Calculations on 2H-silicon carbide (at p = 10 GPa) with PBEsol yield an elastic tensor component C33 of 601.2 GPa, an elastic tensor component C44 of 153.0 GPa, a polycrystalline Poisson's ratio ν (Hill average) of 0.206, an aggregate compressional wave velocity V_P of 12.39 km/s, a polycrystalline transverse sound velocity of 7.538 km/s and an elastic Debye temperature θ_D of 1154 K. When SiC (3C, F-43m) at ambient pressure is measured, the Debye temperature is 1200 K. When SiC (phase not stated) at ambient pressure is measured, the longitudinal speed of sound is 11.7 km/s (ceramic, armour-grade tile, density 3.155 g/cm3, ultrasonic) and the transverse speed of sound is 7.3 km/s. When SiC (α, P63mc) at ambient pressure is measured, the Poisson's ratio is 0.14 (ceramic, sintered).
With PBEsol, we obtain for wurtzite zinc sulphide (P6_3mc, no. 186) (-1% uniaxial deformation along [0001]) an elastic tensor component C33 of 151.9 GPa, an elastic tensor component C44 of 28.38 GPa, an energy difference ΔE with respect to the unstrained lattice of 0.970 meV/atom, a uniaxial stress σ (positive in tension) of -1.260 GPa, a polycrystalline Poisson's ratio ν (Hill average) of 0.317 and an aggregate compressional wave velocity V_P of 5.443 km/s. When unstrained ZnS (P63mc) is measured, the C33 is 138 GPa (single crystal, ultrasonic), the C44 is 28.6 GPa and the Poisson's ratio is 0.31 (single crystal). When unstrained ZnS (sphalerite, F-43m) is measured, the longitudinal speed of sound is 5.38 km/s (isotropic polycrystal average).
With PBEsol, we obtain for CaCu5-type YCu5 (P6/mmm) an elastic tensor component C33 of 216.3 GPa, an elastic tensor component C44 of 50.91 GPa, a polycrystalline Poisson's ratio ν (Hill average) of 0.323, an aggregate compressional wave velocity V_P of 4.964 km/s, a polycrystalline transverse sound velocity of 2.538 km/s and an elastic Debye temperature θ_D of 348.7 K.
With PBEsol, we obtain for B2NP (P-4m2, no. 115) (-0.5% uniaxial deformation along [001]) an elastic tensor component C33 of 505.2 GPa, an elastic tensor component C44 of 250.8 GPa, an energy difference ΔE with respect to the unstrained lattice of 0.316 meV/atom, a uniaxial stress σ (positive in tension) of -2.265 GPa, a polycrystalline Poisson's ratio ν (Hill average) of 0.148 and an aggregate compressional wave velocity V_P of 12.72 km/s.
Calculations on defect chalcopyrite HgAl2S4 with PBEsol yield an elastic tensor component C33 of 59.69 GPa, an elastic tensor component C44 of 32.58 GPa, a polycrystalline Poisson's ratio ν (Hill average) of 0.268, an aggregate compressional wave velocity V_P of 4.155 km/s, a polycrystalline transverse sound velocity of 2.341 km/s and an elastic Debye temperature θ_D of 276.2 K.
Calculations on RuAl (R-3m) with PBEsol yield an elastic tensor component C33 of 403.6 GPa, an elastic tensor component C44 of 103.2 GPa, a polycrystalline Poisson's ratio ν (Hill average) of 0.280, an aggregate compressional wave velocity V_P of 6.793 km/s, a polycrystalline transverse sound velocity of 3.757 km/s and an elastic Debye temperature θ_D of 527.7 K. Measurements on RuAl (Pm-3m) find a Poisson's ratio of 0.28 (polycrystal, experimental column of Table 8).
With r²SCAN, we obtain for Ti2AlB (P6_3/mmc, no. 194) an elastic tensor component C33 of 235.7 GPa, an elastic tensor component C44 of 87.25 GPa, a polycrystalline Poisson's ratio ν (Hill average) of 0.218, an aggregate compressional wave velocity V_P of 7.816 km/s, a polycrystalline transverse sound velocity of 4.696 km/s and an elastic Debye temperature θ_D of 626.6 K.
Calculations on WSiAs (P4/nmm, no. 129) with PBEsol yield an elastic tensor component C33 of 313.0 GPa, an elastic tensor component C44 of 99.38 GPa, a free-carrier plasma energy averaged over all directions of 4.429 eV, an ab-plane unscreened plasma frequency of 4.612 eV, an unscreened plasma frequency along c of 4.036 eV and a directionally averaged resistivity–mean free path product of 12.02 10⁻¹⁶ Ω m².
With PBEsol, we obtain for CuAu-ordered GaP0.5As0.5 (under biaxial strain of -1% in the (001) plane) an elastic tensor component C33 of 130.3 GPa, an elastic tensor component C44 of 60.58 GPa, an energy difference ΔE with respect to the unstrained lattice of 2.022 meV/atom, a mean in-plane stress σ_∥ (positive = tensile) of -1.312 GPa, a polycrystalline Poisson's ratio ν (Hill average) of 0.253 and an aggregate compressional wave velocity V_P of 5.492 km/s.
With PBEsol, we obtain for beryllium (P6_3/mmc, no. 194) (at p = 4.5 GPa) an elastic tensor component C33 of 414.6 GPa, an elastic tensor component C44 of 174.8 GPa, a polycrystalline Poisson's ratio ν (Hill average) of 0.068, an aggregate compressional wave velocity V_P of 13.58 km/s, a polycrystalline transverse sound velocity of 9.245 km/s and an elastic Debye temperature θ_D of 1527 K. Measurements on Be (P63/mmc) at ambient pressure find a C44 of 162.5 GPa (single crystal, 298 K, adiabatic), a Poisson's ratio of 0.05 (isotropic), a longitudinal speed of sound of 12890 m/s (293 K), a transverse speed of sound of 8.88 km/s (polycrystal, 295 K) and a Debye temperature of 1440 K (calorimetric, low-temperature limit). Measurements on Be (hexagonal, P63/mmc) at ambient pressure find a C33 of 341.8 GPa (single crystal, 150 K).
Calculations on NaInSe2 (R-3m, no. 166) with PBEsol yield an elastic tensor component C33 of 61.10 GPa, an elastic tensor component C44 of 22.96 GPa, a polycrystalline Poisson's ratio ν (Hill average) of 0.250, an aggregate compressional wave velocity V_P of 3.832 km/s, a polycrystalline transverse sound velocity of 2.213 km/s and an elastic Debye temperature θ_D of 254.6 K.
Calculations on KLiTe (P4/nmm, no. 129) with PBEsol yield an elastic tensor component C33 of 32.33 GPa, an elastic tensor component C44 of 10.53 GPa, a polycrystalline Poisson's ratio ν (Hill average) of 0.254, an aggregate compressional wave velocity V_P of 3.401 km/s, a polycrystalline transverse sound velocity of 1.953 km/s and an elastic Debye temperature θ_D of 210.5 K.
With PBEsol, we obtain for O3-NaRhO2 (R-3m) an elastic tensor component C33 of 163.0 GPa, an elastic tensor component C44 of 57.62 GPa, a polycrystalline Poisson's ratio ν (Hill average) of 0.270, an aggregate compressional wave velocity V_P of 6.046 km/s, a polycrystalline transverse sound velocity of 3.395 km/s and an elastic Debye temperature θ_D of 510.2 K.
Calculations on delafossite AgInO2 (R-3m) (+1% biaxial strain in the (0001) plane) with PBEsol yield an elastic tensor component C33 of 307.3 GPa, an elastic tensor component C44 of 11.90 GPa, an energy difference ΔE with respect to the unstrained lattice of 1.386 meV/atom, a mean in-plane stress σ_∥ (positive = tensile) of 1.876 GPa and a polycrystalline Poisson's ratio ν (Hill average) of 0.378.
Calculations on MgZnO2 (P3m1) (-2% biaxial strain in the (0001) plane) with PBEsol yield an elastic tensor component C33 of 214.7 GPa, an elastic tensor component C44 of 35.74 GPa, an energy difference ΔE with respect to the unstrained lattice of 6.658 meV/atom, a mean in-plane stress σ_∥ (positive = tensile) of -4.233 GPa, a polycrystalline Poisson's ratio ν (Hill average) of 0.369 and an aggregate compressional wave velocity V_P of 6.772 km/s.
With PBEsol, we obtain for xenotime yttrium orthophosphate (I4_1/amd, no. 141) an elastic tensor component C33 of 364.2 GPa, an elastic tensor component C44 of 74.14 GPa, a polycrystalline Poisson's ratio ν (Hill average) of 0.310, an aggregate compressional wave velocity V_P of 7.350 km/s, a polycrystalline transverse sound velocity of 3.858 km/s and an elastic Debye temperature θ_D of 563.4 K.
With PBEsol, we obtain for InAlO3 (R3m, no. 160) (under biaxial strain of -1.2% in the (0001) plane) an elastic tensor component C33 of 337.5 GPa, an elastic tensor component C44 of 105.2 GPa, an energy difference ΔE with respect to the unstrained lattice of 3.880 meV/atom, a mean in-plane stress σ_∥ (positive = tensile) of -4.505 GPa, a polycrystalline Poisson's ratio ν (Hill average) of 0.311 and an aggregate compressional wave velocity V_P of 7.495 km/s.
With PBEsol, we obtain for AlB2-type LuB2 (P6/mmm) an elastic tensor component C33 of 369.5 GPa, an elastic tensor component C44 of 188.7 GPa, a polycrystalline Poisson's ratio ν (Hill average) of 0.128, an aggregate compressional wave velocity V_P of 6.612 km/s, a polycrystalline transverse sound velocity of 4.319 km/s and an elastic Debye temperature θ_D of 635.3 K.
Calculations on InAl2N3 (P3m1, no. 156) with PBEsol yield an elastic tensor component C33 of 380.4 GPa, an elastic tensor component C44 of 68.88 GPa, a polycrystalline Poisson's ratio ν (Hill average) of 0.289, a theoretical Vickers hardness (H_v, empirical model) of 12.84 GPa, an aggregate compressional wave velocity V_P of 7.697 km/s and a polycrystalline transverse sound velocity of 4.193 km/s.
Calculations on MoSiAs (P4/nmm, no. 129) with PBEsol yield an elastic tensor component C33 of 308.9 GPa, an elastic tensor component C44 of 95.08 GPa, a polycrystalline Poisson's ratio ν (Hill average) of 0.283, an aggregate compressional wave velocity V_P of 6.391 km/s, a polycrystalline transverse sound velocity of 3.514 km/s and an elastic Debye temperature θ_D of 471.8 K.
With PBEsol, we obtain for wurtzite zinc(II) oxide (P6_3mc, no. 186) (at p = 4 GPa) an elastic tensor component C33 of 229.2 GPa, an elastic tensor component C44 of 32.33 GPa, a polycrystalline Poisson's ratio ν (Hill average) of 0.398, an aggregate compressional wave velocity V_P of 6.015 km/s, a polycrystalline transverse sound velocity of 2.475 km/s and an elastic Debye temperature θ_D of 369.6 K. Experimentally, ZnO (P63mc) has a C44 of 42.5 GPa (at room temperature, on a single crystal). Experimentally, ZnO (P63mc) at ambient pressure has a C33 of 210.9 GPa (single crystal, 300 K) and a transverse speed of sound of 2.945 km/s (300 K). Experimentally, ZnO (hexagonal, point group 6mm, P63mc) at ambient pressure has a longitudinal speed of sound of 6400 m/s (single crystal, extensional mode). Experimentally, ZnO (wurtzite, P63mc) at ambient pressure has a Poisson's ratio of 0.353 (Voigt average from measured single-crystal stiffnesses). Experimentally, ZnO (zincite, P63mc) at ambient pressure has a Debye temperature of 410 K (polycrystal, 298 K, from elastic constants, 99% dense).
With PBEsol, we obtain for CdAlInSe4 (I-4, no. 82) an elastic tensor component C33 of 48.48 GPa, an elastic tensor component C44 of 25.26 GPa, an ω_max(Γ) of the simulation cell of 365.0 1/cm, a ΔH_mix relative to CdAl2Se4 (I-4) and CdIn2Se4 (I-4) of -1.454 meV/atom, a polycrystalline Poisson's ratio ν (Hill average) of 0.266 and an aggregate compressional wave velocity V_P of 3.358 km/s.
Calculations on rutile germania (initially in the rutile phase) with PBEsol yield an elastic tensor component C33 of 534.5 GPa, an elastic tensor component C44 of 141.0 GPa, a polycrystalline Poisson's ratio ν (Hill average) of 0.260, an aggregate compressional wave velocity V_P of 8.113 km/s, a polycrystalline transverse sound velocity of 4.623 km/s and an elastic Debye temperature θ_D of 723.8 K. As measured, it has a C33 of 599.4 GPa (single crystal, ultrasonics), a C44 of 161.5 GPa (single crystal, ultrasonics), a Poisson's ratio of 0.26 (tetragonal), a longitudinal speed of sound of 8.56 km/s (rutile, 298 K), a transverse speed of sound of 4.9 km/s (rutile, 298 K) and a Debye temperature of 773.3 K (rutile, 293 K, from elastic constants, Hill average of single-crystal elastic constants, ultrasonic pulse).
With PBEsol, we obtain for ThCr2Si2-type LaCo2Si2 an elastic tensor component C33 of 155.6 GPa, an elastic tensor component C44 of 108.9 GPa, a polycrystalline Poisson's ratio ν (Hill average) of 0.250, an aggregate compressional wave velocity V_P of 5.967 km/s, a polycrystalline transverse sound velocity of 3.446 km/s and an elastic Debye temperature θ_D of 456.2 K.